First-principles data

Ba4PtP (P2/m, No. 10) was studied in HSE06, where its density of states N(E) averaged over approximately EF ± 0.2 eV equals 0.524 states/eV per atom, its G_VRH equals 5.07 GPa, its isotropic Young's modulus in the Voigt–Reuss–Hill (VRH) scheme equals 13.58 GPa, its Poisson's ratio νH in the Hill approximation equals 0.339, its polycrystalline P-wave velocity equals 2.174 km/s and its transverse elastic wave velocity in the polycrystal equals 1.074 km/s.

Within r2SCAN, NbPt (Amm2, No. 38) (+0.5% uniaxial strain along [001]) is found to have a cell volume per atom of 16.6 Å3/atom.

B4PAs2Sb (R3m, No. 160) (-0.5% biaxial strain in the (11-20) plane) was studied in SevenNet-l3i5 (machine-learned potential), where its total energy per atom referenced to zero strain equals 0.559 meV atom⁻¹ and its average in-plane stress (σxx + σyy)/2 (tensile > 0) equals -1.260 GPa.

A-type yttrium oxide (P-3m1, No. 164) was studied in G0W0+BSE, where its binding energy of the lowest Q = 0 exciton equals 0.703 eV, its E_opt (first bright exciton) equals 5.916 eV and its refractive index n at 589 nm with electron-hole interaction equals 2.052. As measured, Y2O3 (phase not stated) has a refractive index of 1.97 (at 589 nm, 7-coordinate polymorph).

Ge3C (P3m1, No. 156) was studied in PET-OMAD-S (machine-learned potential) (remark: without LO-TO splitting), where its ω_max(Γ) equals 725 1/cm.

Within r2SCAN+D3(BJ)-ATM, Ga2Se2S (Cm, No. 8) is found to have a theoretical E_gap of 1.37 eV.

ordered Hg0.5Zn0.5Se0.375S0.625 (P1, No. 1) was studied in r2SCAN, where its theoretical E_gap equals 0.81 eV.

LiGaSe2 (P-4m2) was studied in PBEsol (remark: doubtful), where its static dielectric constant κ equals 9.0.

HfTi2Ag3 (P4/mmm, No. 123) was studied in PBEsol, where its lowest optical-branch frequency at the BZ center (negative for an imaginary mode) equals 65.25 1/cm.

BaCaC2O6 (P21/m) was studied in HSE06, where its cell volume per atom equals 13.5 Å3/atom. In the lab, it shows a volume of 13.32 Å³/atom (diffraction).

Within HSE06, CuSiO3 (copper metasilicate) (R-3, No. 148) is found to have a largest on-site spin moment of 0.681 Bohr magnetons.

CaAsH (P2_1/m, No. 11) was studied in PBEsol, where its lowest optical-branch frequency at the BZ center (negative for an imaginary mode) equals 70.19 1/cm.